| Compound | Symmetry | System | Method | Remark | Result | experiment |
|---|---|---|---|---|---|---|
| (001)-oriented tetragonal Na<sub>2</sub>CaRu<sub>4</sub>P<sub>4</sub> surface | I4/mmm | - | DFT (r2SCAN) | - | surface energy 0.30 J/m2 | - |
| tetragonal β-Bi<sub>2</sub>O<sub>3</sub> | - | pH: 7 | a Pourbaix diagram (r2SCAN, with tabulated energies of ions and oxides) | - | driving force to decompose in water at pH 7 and 1.23 V 0.03 eV per atom; share of its atoms other than O and H that dissolve or leave as gas at pH 7 and 1.23 V 0.00 %; volume of the solids with oxygen that it turns into at pH 7 and 1.23 V, over its own 1.0 | - |
| anatase TiO<sub>2</sub> | - | - | a learned potential, harmonic, on a structure that the potential relaxed and DFT didn't | - | lowest optical phonon at Γ (negative if imaginary) by a learned potential 117 cm⁻¹; highest phonon at Γ without the LO shift by a learned potential 650 cm⁻¹; lowest phonon among the waves that double the cell (negative if imaginary) by a learned potential 71 cm⁻¹; most imaginary phonon (negative, or 0 if there is none) by a learned potential 0 cm⁻¹; top of the phonon spectrum by a learned potential 905 cm⁻¹; mean phonon frequency by a learned potential 398 cm⁻¹ | highest zone-centre phonon = 639 cm⁻¹ (anatase, powder, Raman) |
| orthorhombic Ta<sub>2</sub>W<sub>2</sub>As | Imm2 | - | DFT (r2SCAN) | - | shear modulus 101 GPa; Young's modulus 266 GPa | - |
| Mg2Fe3Ni9P7 | P-6 | - | DFT (r2SCAN) | - | volume 11.7 Å³/atom | - |
| rhombohedral PbSn<sub>2</sub>GeTe<sub>4</sub> | R3m | - | r2SCAN+rVV10 | - | magnetic moment 0.00 μB/atom | - |
| CoNi2CuGa6 | P3m1 | - | DFT (r2SCAN) | - | density 7.92 g/cm³; energy above competing phases 13 meV/atom; cohesive energy 3.78 eV/atom; states at Fermi level 0.30 per eV per atom | - |
| CsTi3Bi4Se | P6/mmm | - | r2SCAN+rVV10 | - | mean surface energy of the equilibrium shape 0.48 J/m²; share of the equilibrium shape on its main form of face 44 %; flatness of the equilibrium shape 1.78; elongation of the equilibrium shape 1; sphericity of the equilibrium shape 0.89; formation energy of a 5 nm particle -0.402 eV per atom | - |
| rhombohedral La<sub>3</sub>SnO<sub>6</sub> | R-3 | - | hybrid DFT (HSE06) | - | theoretical least direct gap 3.43 eV | - |
| orthorhombic Al<sub>3</sub>AsS<sub>3</sub> | Pmm2 | - | r2SCAN+rVV10 | - | shear modulus 28 GPa; Young's modulus 69 GPa | - |
| hexagonal Ta<sub>3</sub>V<sub>2</sub>Si<sub>3</sub>C | P6<sub>3</sub>/mcm | - | DFT (r2SCAN) | the magnetic order is undecided | largest atomic moment 0.21 μB; magnetisation 0.00 T; size of the spin polarisation at Fermi level 0.00 %; lead of parallel spins over the best other order 0.0 meV per magnetic atom | - |
| tetragonal Pd<sub>5</sub>AgSe | P4/mmm | - | DFT (r2SCAN) | - | magnetic moment 0.00 μB/atom | - |
| rhombohedral Na<sub>2</sub>La<sub>2</sub>Cd<sub>4</sub>As<sub>2</sub>Se<sub>3</sub>S<sub>2</sub> | R3m | - | DFT (r2SCAN) | - | formation energy -1.22 eV/atom | - |
| (01-1)-oriented triclinic Ca<sub>8</sub>Mn<sub>15</sub>SiBP<sub>15</sub> surface | P1 | - | DFT (r2SCAN) | may be polar | surface energy 1.21 J/m2 | - |
| (100)-oriented monoclinic Lu<sub>6</sub>Sc<sub>5</sub>AlO<sub>18</sub> surface | Cm | - | DFT (r2SCAN) | - | surface energy 1.21 J/m2 | - |
| triclinic NaLi<sub>6</sub>Pb<sub>8</sub>Cl<sub>24</sub> | P-1 | - | HSEsol | - | theoretical band gap with spin-orbit coupling 2.07 eV; density 4.26 g/cm³; energy above competing phases 48 meV/atom | - |
| hexagonal Ho<sub>7</sub>Pt<sub>3</sub> | P6<sub>3</sub>mc | - | DFT (r2SCAN) | 4f moments left out | magnetic moment 0.22 μB/atom | - |
| cubic ReMn<sub>7</sub>Co<sub>16</sub>Si<sub>8</sub> | Fm-3m | - | DFT (r2SCAN) | the magnetic order is undecided | largest atomic moment 3.17 μB; magnetisation 1.32 T; size of the spin polarisation at Fermi level 100 % | - |
| tetragonal PbCu<sub>16</sub>Cd<sub>8</sub>Si<sub>7</sub>Te<sub>32</sub> | P-42m | - | HSEsol | - | density 6.02 g/cm³; energy above competing phases 10 meV/atom | - |
| orthorhombic LaAl<sub>2</sub>N<sub>3</sub> | Cmc2<sub>1</sub> | - | DFT-PBEsol | - | formation energy -1.41 eV/atom | - |
| orthorhombic NaCaPO<sub>4</sub> | Pnma | - | DFT (r2SCAN) | - | density 2.85 g/cm³; energy above competing phases -34 meV/atom; cohesive energy 5.43 eV/atom | NaCaPO4 (buchwaldite): density = 3.21 g/cm³ |
| monoclinic Ag<sub>16</sub>In<sub>15</sub>CmSe<sub>16</sub>S<sub>16</sub> | P2 | - | r2SCAN+rVV10 | - | theoretical band gap 0.70 eV | - |
| NiAs2O4 | P42/mbc | - | r2SCAN+U | - | density 4.70 g/cm³; energy above competing phases -39 meV/atom | - |
| β-TeO<sub>3</sub> | - | - | DFT (r2SCAN) | - | density 6.32 g/cm³; energy above competing phases -52 meV/atom; cohesive energy 3.63 eV/atom | density = 5.08 g/cm³ (288 to 298 K) |